DFT results

Formula, Method, Atomic volume [Å3/atom], measured
spinel magnesium indium sulfide, DFT (PBE), 23.0, volume 21.80 Å³/atom (diffraction)